First-principles data

Mg1 Pd1 [No. 221], on the lattice of MgAu / BLYP / average DOS within approximately ±0.2 eV of the Fermi level 0.447 states/eV per atom / ⟨vF⟩ 8.700 10⁵ m/s
Na1 Sb1 [No. 123], +1% biaxial strain in the (001) plane / GGA-PBEsol / average DOS within approximately ±0.2 eV of the Fermi level 0.321 states/eV per atom / ⟨vF⟩ 11.57 10⁵ m/s / E_strained − E_unstrained 1.060 meV/atom / half-trace of the in-plane stress tensor (compression negative) 0.993 GPa
In1 Sn1 [No. 67] / revPBE / average DOS within approximately ±0.2 eV of the Fermi level 0.473 states/eV per atom / ⟨vF⟩ 9.960 10⁵ m/s
Pb1 S2 Ta1 [No. 194] / GGA-PBE / average DOS within approximately ±0.2 eV of the Fermi level 0.314 states/eV per atom
In2 Mg1 O4 [No. 139] / rSCAN / average DOS within approximately ±0.2 eV of the Fermi level 0.066 states/eV per atom
Hf1 Si4 Ti2 Zr1 [No. 47] / rSCAN / average DOS within approximately ±0.2 eV of the Fermi level 0.521 states/eV per atom
Al2NP [R-3m] / r²SCAN / average DOS within approximately ±0.2 eV of the Fermi level 0.178 states/eV per atom / ⟨vF⟩ 8.432 10⁵ m/s
In2SbBi [P4mm] / LDA / average DOS within approximately ±0.2 eV of the Fermi level 0.277 states/eV per atom / ⟨vF⟩ 6.495 10⁵ m/s
Ag1 Au1 In1 [No. 194] / LDA / average DOS within approximately ±0.2 eV of the Fermi level 0.231 states/eV per atom
AlB2-type CrB2 [P6/mmm] / RPBE / average DOS within approximately ±0.2 eV of the Fermi level 0.643 states/eV per atom / ⟨vF⟩ 3.064 10⁵ m/s / spin polarization around the Fermi energy 52.69 % / maximum atom-resolved spin moment 1.723 Bohr magnetons [expt.: ordered moment = 0.5 μB (hexagonal C32 (AlB2-type), single crystal, for Cr, neutron scattering)]
Au1 Pt1 Sn8 [No. 21], +2.4% biaxial strain in the (010) plane / PBE+SOC (remark: doubtful) / average DOS within approximately ±0.2 eV of the Fermi level 0.468 states/eV per atom
Al1 Zn1 [No. 187] / GGA-PBE / average DOS within approximately ±0.2 eV of the Fermi level 0.348 states/eV per atom